AgHf (P4/nmm, no. 129) by BLYP → atomic volume 20 A^3/atom
Ta2WSi3C6 (P3m1) by DFT-LDA → density of states N(E) averaged over approximately EF ± 0.4 eV 0.269 states/eV per atom
Nb2ScO6 (P21, no. 4), -1% uniaxial strain along [100] by DFT (PBEsol) → density of states N(E) averaged over approximately EF ± 0.4 eV 0.393 states/eV per atom, ΔE vs. the undeformed cell 0.603 meV atom⁻¹, uniaxial stress σ (positive in tension) -1.453 GPa
HgMg3Se4 (Pmm2, no. 25), on the lattice of Cd3HgSe4 by r2SCAN meta-GGA → θD from the mean sound velocity 221.5 K
Al3MnNi2Y3 (P-62m, no. 189), -2.25% biaxial strain in the (0001) plane by vdW-DF-cx → magnetic moment per atom 0.3 μB/atom
Mg2CdS2Se (R3m, no. 160) by r2SCAN meta-GGA → incompressibility 57 GPa
GaIr2Ti (I4/mmm, no. 139), -2% uniaxial strain along [001] by r2SCAN meta-GGA → atomic volume 14 A^3/atom
Al7Ni3Pt2Co2 (P4/mmm, no. 123) by MACE-MPA-0 (machine-learned potential) (remark: without LO-TO splitting) → highest phonon wavenumber at q = 0 (without LO–TO splitting) 354 cm-1
LiPt5 (P4/mmm, no. 123) by DFT (PBEsol) → density of states N(E) averaged over approximately EF ± 0.2 eV 1.349 states/eV per atom, Voigt–Reuss–Hill shear modulus 64.05 GPa, VRH Young's modulus 166.8 GPa, C11 349.4 GPa, C12 95.72 GPa, C13 112.2 GPa
Sc4S2SeTe3 (Imm2, no. 44) by r2SCAN meta-GGA → formation enthalpy -1.3 eV atom⁻¹
CrTe2 (C2/m), spins up-up-down by WC → magnetic moment per atom 0.3 μB/atom; vs observed: CrTe2 (P-3m1): saturation moment per atom 0.5667 μB
V3FeCo4 (I4/mmm), at 5 GPa by r2SCAN meta-GGA (remark: doubtful) → magnetic moment per atom 0.0 μB/atom
tetragonal SrHfO3 (I4/mcm) by GLLB-SC → CBM effective mass 0.69 m0
Ir4FeSi2 (R-3m, no. 166) by DFT-LDA → atomic volume 13 A^3/atom
Al2CuAgSe4 (Pmm2, no. 25) by PET-OMAD-S (machine-learned potential) → atomic volume 23 A^3/atom
Ni4Ag5Cu (P4/mmm) by HSE06 hybrid DFT → magnetic moment per atom 0.4 μB/atom
GaAlPt2Ca (P4/nmm, no. 129), on the lattice of CaPt2AlSi by PET-MAD-S 1.6 (machine-learned potential) → Voigt–Reuss–Hill shear modulus 24.31 GPa, VRH Young's modulus 68.14 GPa, C11 147.2 GPa, C12 75.93 GPa, C13 123.7 GPa, C33 171.8 GPa
GaNiZr (P-62m, no. 189) by r2SCAN meta-GGA → density of states N(E) averaged over approximately EF ± 0.2 eV 0.359 states/eV per atom
LaAgCs2Cl6 (Fm-3m, no. 225) by DFT-LDA → atomic volume 30 A^3/atom
HfTe5 (Cmcm, no. 63) by r2SCAN meta-GGA → calculated band gap 0.0 eV; vs observed: band gap 0.01 eV (single crystal, 4.2 K, magneto-infrared Landau level spectroscopy)
Ir4Sc3HfCa2 (C222, no. 21) by MACE-MPA-0 (machine-learned potential) → formation enthalpy -0.7 eV atom⁻¹
TaRuNiSi3 (R3m) by r2SCAN meta-GGA → formation enthalpy -0.4 eV atom⁻¹
GaCu2AuS4 (I-42m, no. 121), +2% biaxial strain in the (001) plane by r2SCAN meta-GGA → unit-cell edge length a 5.507 Å, cell parameter along the c axis 10.17 Å, D_calc 5.623 g/cc, nearest-neighbor distance averaged over all atoms 2.306 Å, strain component in the direction normal to (001) -3.021 %
C2Cl3N (P21/c, no. 14), at 1.5 GPa by TASK → calculated band gap 5.3 eV